When AlCu6Mo (P4/mmm) (at the lattice parameters of MoNi6Al) is calculated with HISS, the density of states within about 0.2 eV of the Fermi energy is 0.376 states/eV per atom.

When VFeInBr6 (P312) is calculated with SevenNet-l3i5 (machine-learned potential) (remark: not the ground state), the Voigt–Reuss–Hill shear modulus is 7.76 GPa, the E_VRH is 20.52 GPa, the single-crystal elastic constant C11 is 41.62 GPa, the single-crystal elastic constant C12 is 19.46 GPa, the single-crystal elastic constant C13 is 10.69 GPa and the single-crystal elastic constant C33 is 21.71 GPa.

When ordered Zn0.5Hg0.5PbO3 (R3) is calculated with HSE06, the cell volume per atom is 13 Å3/atom.

We ran HSE06 on PtNb2 (I4/mcm) (remark: without LO-TO splitting) and found that its ω_max(Γ) is 274 cm⁻¹.

When ordered Cd0.5Hg0.5Te (I-42d) is calculated with HSE06, the cell volume per atom is 35 Å3/atom.

When Sn2PbHgTe4 (P2/m) is calculated with r²SCAN, the formation energy is -0.3 eV atom⁻¹.

When Cs2PtCl6 (Fm-3m) is calculated with r²SCAN, the cell volume per atom is 31 Å3/atom. When it is measured, the volume is 29.35 Å³/atom (diffraction).

When N2S3O2 (C2/c) (at 4 GPa) is calculated with r2SCAN+D3(BJ), the softest optical mode frequency at q = 0 (negative if unstable) is 49.92 cm⁻¹.

We ran EV93 on In2CuAgNi2 (P3m1) ((11-20)-plane biaxial strain: -3%, cell clamped out of plane) and found that its density of states within about 0.2 eV of the Fermi energy is 0.445 states/eV per atom.

We ran WC on Ru3Cu2Ag (P3m1) (remark: doubtful: it includes the strain energy of another functional's geometry) and found that its formation energy is 0.3 eV atom⁻¹.

When ZnCdMgSe3 (Imm2) is calculated with PBEsol (remark: doubtful), the static relative permittivity is 9.

We ran PBEsol on VNa2KSe4 (I-42m) and found that its conduction-band effective mass is 0.90 mₑ.

We ran PBEsol on Cr2MnMo3V6 (Cmmm) (+2.4% axial strain along [010] at fixed cross-section) and found that its softest optical mode frequency at q = 0 (negative if unstable) is 147.7 cm⁻¹.

We ran PBEsol on ordered MgS0.25Te0.25Se0.5 (Amm2) and found that its formation energy is -1.1 eV atom⁻¹.

When BaNi2Pb2O7 (I4/mmm) is calculated with r2SCAN+rVV10 (remark: not the ground state), the magnetization M is 0.3 μB/atom.

We ran PBEsol on ordered Ba0.5Sr0.5I0.5Cl1.5 (R3m) and found that its static relative permittivity is 7.

When Ga4Al3PAs6 (R3m) (-1.5% uniaxial strain along [0001]) is calculated with HSE06, the unit-cell parameter a is 4.009 Å, the c-axis lattice parameter is 67.51 Å, the ρ_calc is 4.456 g/cm3, the mean nearest-neighbor separation is 2.428 Å, the minimum distance from Ga to its nearest neighbors is 2.360 Å and the maximum distance from Ga to its first-shell neighbors is 2.453 Å.

We ran PBEsol on Mn2CoSn (F-43m) (-2.4% uniaxial strain along [111]) (remark: doubtful) and found that its softest optical mode frequency at q = 0 (negative if unstable) is 192.3 cm⁻¹.

When NbWMo3 (Cmcm) is calculated with r²SCAN, the average bond length from Nb to its 8 closest atoms is 2.763 Å.

When Sr6GeO8 (Fm-3m) is calculated with r²SCAN, the ρ_calc is 4.800 g/cm3, the mean nearest-neighbor separation is 2.268 Å, the unit-cell parameter a is 10.02 Å and the average bond length from Sr to its 6 closest atoms is 2.538 Å.

When ordered Sc0.25Al0.75N (R3m) ((0001) biaxial strain, ε = +0.75%) is calculated with r²SCAN, the relative change in the (0001) interplanar spacing is -0.317 %.

When Zn4Se3Te (I-42m) is calculated with vdW-DF3-opt1, the hole effective mass (harmonic mean over directions) is 0.194 mₑ.

When YTiAl (P4/nmm) is calculated with MACE-MPA-0 (machine-learned potential), the formation energy is -0.2 eV atom⁻¹.

When Cd2Pt4YCa3 (C2) is calculated with r²SCAN, the average bond length from Ca to its 15 closest atoms is 3.366 Å and the average bond length from Y to its 15 closest atoms is 3.352 Å.